Computed values

We ran G₀W₀@r2SCAN on SbAs3Te6 in Cm and found that its onset energy of fast electron-initiated impact ionization (G0W0) is 2.74 eV, its fast impact ionisation onset E<sub>onset</sub> for holes (G₀W₀) is 2.5 eV, its electron lifetime τ(E<sub>c</sub> + 15 eV) from G_0W_0 is 0.45 fs and its calculated G0W0 band gap used for the impact ionization rates is 0.70 eV.
When chalcopyrite zinc silicon diarsenide is calculated with G₀W₀@r2SCAN, the onset energy of fast electron-initiated impact ionization (G0W0) is 4.93 eV, the calculated G0W0 band gap used for the impact ionization rates is 1.94 eV, the fast impact ionisation onset E<sub>onset</sub> for holes (G₀W₀) is 4.6 eV and the electron lifetime τ(E<sub>c</sub> + 15 eV) from G_0W_0 is 0.51 fs. In experiments on ZnSiAs2 (I-42d), the band gap is 1.7 eV (chalcopyrite, 300 K, direct).
When tetragonal ordered In<sub>0.5</sub>Al<sub>0.5</sub>P in P-4m2, #115 is calculated with G₀W₀@r2SCAN, the onset energy of fast electron-initiated impact ionization (G0W0) is 5.81 eV, the calculated G0W0 band gap used for the impact ionization rates is 2.46 eV, the fast impact ionisation onset E<sub>onset</sub> for holes (G₀W₀) is 5.2 eV and the electron lifetime τ(E<sub>c</sub> + 15 eV) from G_0W_0 is 0.47 fs. In experiments on In0.5Al0.5P (alloy, F-43m), the smallest direct gap is 2.69 eV (film, 5 K).
When zinc-blende cadmium(II) sulfide in F-43m, #216 is calculated with G₀W₀@r2SCAN, the onset energy of fast electron-initiated impact ionization (G0W0) is 8.35 eV, the calculated G0W0 band gap used for the impact ionization rates is 2.36 eV, the fast impact ionisation onset E<sub>onset</sub> for holes (G₀W₀) is 12.3 eV and the electron lifetime τ(E<sub>c</sub> + 15 eV) from G_0W_0 is 0.70 fs. In the lab, it shows a band gap of 2.4 eV (zincblende, 300 K, direct).
We ran G₀W₀@r2SCAN on InSbTe3 in R3m and found that its onset energy of fast electron-initiated impact ionization (G0W0) is 2.63 eV, its calculated G0W0 band gap used for the impact ionization rates is 0.28 eV, its fast impact ionisation onset E<sub>onset</sub> for holes (G₀W₀) is 2.2 eV and its electron lifetime τ(E<sub>c</sub> + 15 eV) from G_0W_0 is 0.46 fs.
We ran G₀W₀@r2SCAN on tetragonal KInAl<sub>2</sub>Te<sub>4</sub> in I422, #97 and found that its onset energy of fast electron-initiated impact ionization (G0W0) is 5.43 eV, its calculated G0W0 band gap used for the impact ionization rates is 3.09 eV, its fast impact ionisation onset E<sub>onset</sub> for holes (G₀W₀) is 4.0 eV and its electron lifetime τ(E<sub>c</sub> + 15 eV) from G_0W_0 is 0.47 fs.
We ran G₀W₀@r2SCAN on SrBi2O6 in P-31m and found that its onset energy of fast electron-initiated impact ionization (G0W0) is 7.52 eV, its calculated G0W0 band gap used for the impact ionization rates is 3.10 eV and its electron lifetime τ(E<sub>c</sub> + 15 eV) from G_0W_0 is 1.96 fs. Measurements on it find an optical gap of 2.0 eV (diffuse reflectance).
When skutterudite Sn<sub>3</sub>Ir<sub>2</sub>Se<sub>3</sub> is calculated with G₀W₀@r2SCAN, the onset energy of fast electron-initiated impact ionization (G0W0) is 4.04 eV, the calculated G0W0 band gap used for the impact ionization rates is 1.07 eV, the fast impact ionisation onset E<sub>onset</sub> for holes (G₀W₀) is 4.1 eV and the electron lifetime τ(E<sub>c</sub> + 15 eV) from G_0W_0 is 0.59 fs.